| compound | symmetry | case | functional | result | observed |
|---|---|---|---|---|---|
| Ba(OH)2·H2O | Pm | - | r2SCAN+rVV10 | cell volume per atom 10.3 Å^3/atom | - |
| LiAgLu2Te4 | R3m | - | HSE06 | calculated E_gap 1.46 eV | - |
| Ni3PdS4 | P42/m | - | GGA-PBE | total magnetic moment per atom 0.00 μ_B/atom | - |
| RbKPdAs2 | Cmcm | - | HSEsol | total magnetic moment per atom 0.00 μ_B/atom | - |
| Cd2Os2O7 | Fd-3m | - | HSE06 | cell volume per atom 12.0 Å^3/atom | - |
| TaOCl3 | P42/mnm | - | r2SCAN+rVV10 | calculated minimum direct band gap 3.52 eV | - |
| RaTiS3 | Cmc21 | - | r²SCAN | high-frequency dielectric constant ε_∞ (r2SCAN) 8.85 | - |
| Ca2FeO4 | P21/c | - | r2SCAN+U | cell volume per atom 12.0 Å^3/atom | - |
| NaBaNbS4 | I-4 | - | r2SCANh | calculated minimum direct band gap 2.69 eV; mass per unit volume 3.19 g/cm^3 | - |
| Pb2GaTaO6 | Fm-3m | no spin | r²SCAN | bulk modulus B 187 GPa | - |
| KBS2O8 | P1 | - | r²SCAN | mass per unit volume 2.64 g/cm^3; energy relative to competing phases 52 meV atom⁻¹; cohesive energy of the solid 4.69 eV per atom | - |
| AgFeOF2 | F222 | - | r2SCAN+U | cell volume per atom 13.6 Å^3/atom | - |
| CeTa2O6 | Pmma | - | GGA-PBE | maximum magnetic moment on an individual atom 1.04 Bohr magnetons; net magnetization 0.00 T; modulus of the electron spin polarization P(E_F) 0.0 %; FM stabilisation energy against the most favourable competing order -5 meV per magnetic atom | - |
| Na5Fe2OsO8 | P-1 | - | r²SCAN | maximum magnetic moment on an individual atom 3.83 Bohr magnetons; net magnetization 0.47 T | - |
| Na2BaSnS4 | Fddd | - | GGA-PBE | total magnetic moment per atom 0.00 μ_B/atom | - |
| V4C2N | P2/c | no spin | r²SCAN | mass per unit volume 5.81 g/cm^3; cohesive energy of the solid 6.33 eV per atom; N(E_F) 0.691 per eV per atom | - |
| high-pressure hexagonal Li2CO3 | - | - | r2SCAN0 | calculated minimum direct band gap 7.65 eV; mass per unit volume 2.59 g/cm^3; energy relative to competing phases 49 meV atom⁻¹ | Li2CO3 (C2/c): optical gap = 7.5 eV (roughly, between 7.1 and 7.6 eV by the onset's assumed shape, at 295 K, by reflection electron energy loss spectroscopy), density = 2.11 g/cm³ (273 K) |
| Pt2In3 | P-3m1 | compare: mixture | BEEF-vdW | DFT formation energy E_form (BEEF-vdW) -0.436 eV per atom; BEEF-vdW ensemble standard deviation of the formation energy 0.076 eV per atom; uncertainty in the energy above the competing-phase mixture 60 meV atom⁻¹; ensemble probability of stability against decomposition into its competing phases 40 % | - |
| Ca2MoCl6 | Pmma | - | r2SCAN+U+rVV10 | formation enthalpy -2.08 eV per atom | - |
| Sr2ZnOsO6 | I4/m | - | r²SCAN | mass per unit volume 7.09 g/cm^3; energy relative to competing phases -4 meV atom⁻¹; cohesive energy of the solid 5.18 eV per atom; N(E_F) 0.42 per eV per atom | - |
| ScBeC2 | P4/nmm | - | r²SCAN | mass per unit volume 3.45 g/cm^3; energy relative to competing phases 149 meV atom⁻¹; cohesive energy of the solid 6.06 eV per atom; N(E_F) 0.25 per eV per atom | - |
| Ba3FeS5 | P-6 | - | r2SCAN+rVV10 | mass per unit volume 4.70 g/cm^3; energy relative to competing phases 77 meV atom⁻¹; cohesive energy of the solid 4.75 eV per atom | - |
| He2CoFeF6 | P2/m | - | r2SCAN+U | total magnetic moment per atom 0.00 μ_B/atom | - |
| chalcopyrite CuInTe2 | - | - | HSE06 with spin-orbit coupling | E_g (HSE06+SOC) 0.93 eV; spin-orbit split-off energy Δ_SO (HSE06) 0.727 eV; VB-edge spin splitting Δ_v from HSE06 0.000 meV; HSE06 valence-band-edge Rashba constant 0.11 eV Å; HSE06 spin-splitting energy ΔE at the CBM 0.000 meV; HSE06 conduction-band-edge Rashba constant 0.16 eV Å | band gap = 0.95 eV (chalcopyrite, 298 K) |
| MnGa2Se4 | I-4 | - | r2SCAN+rVV10 | maximum magnetic moment on an individual atom 4.27 Bohr magnetons; net magnetization 0.00 T; FM stabilisation energy against the most favourable competing order -9 meV per magnetic atom | ordered moment = 4.8 μB (for Mn, neutron powder diffraction at 4.2 and 3 K) |
| K2NiPdF6 | I4/m | - | GGA-PBE | total magnetic moment per atom 0.00 μ_B/atom | - |
| ordered Na2.5Li0.5Bi | R3m | - | r2SCAN+rVV10 | formation enthalpy -0.50 eV per atom | - |
| Pt2SBr2 | I-4m2 | - | HSE06+D3 | formation enthalpy -0.41 eV per atom | - |
| WRe2B | Pnma | - | r²SCAN | cell volume per atom 12.6 Å^3/atom | - |
| As2TeSe2 | Cm | - | r2SCAN+D4 | formation enthalpy -0.04 eV per atom | - |
| CuB5S4 | I-4 | - | r2SCAN, on the structure from r2SCAN | r2SCAN electronic dielectric constant ε_∞ 8.78 | - |
| O2H5Br | Pm | - | HSE06 | calculated minimum direct band gap 5.60 eV | - |